r2SCAN+U gives LiCdVF6 in P-31c a V/N of 12.1 Å^3/atom. r2SCAN gives Gd2B3 in No. 63 a magnetization M of 2.96 μB per atom. r2SCAN+rVV10 predicts that RbCoCl3 in No. 123 has a volumetric mass density of 3.64 g/cc, a signed distance to the hull of all other phases (positive above) of 51 meV per atom and a cohesive energy per atom of 3.51 eV per atom. r2SCAN+U+rVV10 gives Cs6Fe2Cl7F5 in No. 123 a formation enthalpy of -2.30 eV per atom. r2SCAN predicts that CsLi2I3 in No. 115 has a V/N of 38.2 Å^3/atom. HSE06 gives PbAlSnBr7 in No. 143 a computed energy gap of 3.27 eV. r2SCAN predicts that NaTlPdF6 in No. 146 has a V/N of 15.6 Å^3/atom. r2SCAN+rVV10 gives KCo3Te3 in No. 12 a volumetric mass density of 5.43 g/cc, a signed distance to the hull of all other phases (positive above) of 133 meV per atom and a cohesive energy per atom of 3.58 eV per atom. PBE gives Rb2PdCl4 in No. 123 a V/N of 34.6 Å^3/atom. r2SCAN+rVV10 predicts that Hf2Nb2O9 in No. 46 has a formation enthalpy of -3.35 eV per atom. r2SCAN+rVV10 gives Tl2ZnBr4 in No. 227 a volumetric mass density of 5.48 g/cc and a cohesive energy per atom of 2.69 eV per atom. r2SCAN+rVV10 predicts that AuSbTe in No. 12 has a V/N of 25.9 Å^3/atom. r2SCAN gives Mn4Ni3Pt in No. 139 a magnetization M of 0.00 μB per atom. r2SCAN+U predicts that Mg5Fe6O11 in No. 5 has a formation enthalpy of -2.15 eV per atom. r2SCAN gives Ca2LaF7 in No. 44 a magnetization M of 0.00 μB per atom. r2SCAN predicts that Cd2SiS4 in I-4 has a V/N of 23.2 Å^3/atom. PBEsol predicts that arsenopyrite-type FeAsSe has a magnetization M of 0.00 μB per atom. HSE06 predicts that Be4ReN5 in No. 82 has a computed min. direct gap of 3.16 eV. r2SCAN predicts that NaPb2CoO6 in No. 193 has a formation enthalpy of -1.20 eV per atom. r2SCAN+U gives Li7V2O4F7 in No. 5 (remark: the magnetic order is undecided) a maximum local magnetic moment of 0.77 μ_B, a μ0M of 0.12 T and an E(lowest non-FM order) − E(FM) of 0.0 meV per magnetic atom. r2SCAN+rVV10 predicts that Sc3TcPt2Sb3 in No. 44 has a magnetization M of 0.19 μB per atom. PBE gives SmCrO3 in Pnma (remark: 4f moments left out) a magnetization M of 0.00 μB per atom. r2SCAN+rVV10 gives NbO2F in No. 152 (no spin) a volumetric mass density of 4.01 g/cc and a cohesive energy per atom of 6.45 eV per atom. As measured, NbO2F (Pm-3m) has a density of 4 g/cm³. r2SCAN gives Rb3Bi2Br9 in No. 1 a volumetric mass density of 3.91 g/cc, a signed distance to the hull of all other phases (positive above) of 25 meV per atom and a cohesive energy per atom of 2.70 eV per atom. In the lab, Rb3Bi2Br9 (phase not stated) shows a density of 4.51 g/cm³ (single crystal). r2SCAN+rVV10 gives Y2SnC6 in No. 164 a formation enthalpy of -0.27 eV per atom. HSE06+D3 gives PdPtI4 in C2/c a computed min. direct gap of 1.75 eV, a computed band gap with SOC of 1.51 eV, a volumetric mass density of 7.42 g/cc and a signed distance to the hull of all other phases (positive above) of 12 meV per atom. r2SCAN+rVV10 gives LiCuFe2Se4 in No. 82 a magnetization M of 0.00 μB per atom. r2SCAN gives LiBF4 in Cc a V/N of 14.9 Å^3/atom. In experiments on LiBF4 (P3121), the volume is 12.67 Å³/atom (200 K, diffraction). PBE predicts that TlAg3Te2 in No. 40 has a V/N of 27.9 Å^3/atom. r2SCAN+rVV10 gives Na2TiV2O8 in No. 12 a V/N of 11.7 Å^3/atom. LDA gives KBe4SbO7 in P63mc (compare: mixture) a DFT-LDA atomic volume of 8.69 Å^3/atom and a LDA-calculated formation enthalpy ΔHf at 0 K of -2.663 eV per atom. r2SCAN+rVV10 predicts that NbVO4 in No. 113 has a volumetric mass density of 5.27 g/cc, a signed distance to the hull of all other phases (positive above) of -35 meV per atom and a cohesive energy per atom of 6.72 eV per atom.